Computed values

r2SCAN gives ordered In$_{0.25}$Al$_{0.75}$As$_{0.5}$P$_{0.5}$ in Pmm2 ((2+2) SL) a crystal density of 3.697 g cm⁻³, a mean distance to the closest neighbouring atom of 2.426 angstrom, an a of 4.013 angstrom, a b lattice parameter of 8.036 angstrom, a cell parameter along the c axis of 11.35 angstrom and a mean separation ⟨d⟩ between arsenic and its 4 closest neighbors of 2.489 angstrom. LDA predicts that half-Heusler NiSiTi has a mean atomic volume of 13.6 Å³/atom. Experiment gives NiSiTi (Pnma) a volume of 13.19 Å³/atom (diffraction). PBE+D3(BJ) gives a 2D sheet of SbScSeTe$_{2}$ (bilayer, parallel stacking, Se over Te) an a of 4.084 angstrom, a mean distance to the closest neighbouring atom of 2.846 angstrom, a thickness excluding van der Waals radii of 17.63 angstrom and a center-to-center interlayer distance of 10.63 angstrom. PBE+D3 predicts that a 2D sheet of ordered In$_{0.5}$Ga$_{0.5}$S (2L, θ = 0°, S-over-hollow registry) (remark: doubtful) has an electron affinity of 4.25 eV. r2SCAN predicts that Ge$_{2}$PdPt$_{3}$Si$_{2}$ in Pm ((1+1) SL) has a computed band gap of 0.00 eV. r2SCAN gives O$_{4}$TiV in Pnc2 an E$_{f}$ of -2.98 eV atom⁻¹. rev-vdW-DF2 predicts that a sheet of Bi2SeTe2 (two layers, parallel, Te over Bi) (remark: doubtful) has an E$_{vac}$ − E$_{VBM}$ of 5.94 eV. GFN1-xTB (tight binding) predicts that CdPb$_{3}$Se$_{2}$Te$_{2}$ in P2$_{1}$/m ((2+2) SL) has a mean atomic volume of 27.6 Å³/atom. LDA predicts that ordered CuTa$_{0.5}$Nb$_{0.5}$O$_{3}$ in R$\bar{3}$ ((1+1) SL) (remark: doubtful) has a hole eff. mass (directional harmonic avg.) of 2.496 m0. PBEsol gives ordered SnS$_{0.5}$Se$_{0.5}$ in P3m1 (remark: doubtful) an average DOS within approximately ±0.4 eV of the Fermi level of 0.148 states/eV per atom. MACE-MPA-0 (machine-learned potential) predicts that C$_{2}$HfTaV in R3m has an E$_{f}$ of -0.52 eV atom⁻¹. PET-MAD-S 1.6 (machine-learned potential) gives ordered Sn$_{0.75}$Si$_{0.125}$Ge$_{0.125}$ in P$\bar{4}$m2 ((1+1) SL) an elastic stiffness c44 of 28.85 GPa, a Voigt-Reuss-Hill Poisson ratio ν$_{VRH}$ of 0.293, a H$_{V}$ (empirical estimate) of 3.296 GPa, a polycrystalline longitudinal sound velocity of 3.748 km/s, a transverse elastic wave velocity in the polycrystal of 2.027 km/s and a θ$_{D}$^el of 212.7 K. LDA+SOC predicts that B1 cesium chloride has a computed band gap of 4.51 eV. As measured, CsCl (Pm-3m) has a band gap of 8.1 eV. PBE predicts that AgAuBa$_{2}$Bi$_{2}$ in P$\bar{3}$m1 ((2+2) SL) has a mean atomic volume of 34.0 Å³/atom. MS2 gives Ge$_{2}$PdPt in P2$_{1}$/c ((2+2) SL) an average DOS within approximately ±0.4 eV of the Fermi level of 0.286 states/eV per atom. PBEsol predicts that ordered AgIn$_{0.5}$Ga$_{0.5}$Se$_{2}$ in P222$_{1}$ ((2+2) SL) has a mean atomic volume of 25.8 Å³/atom.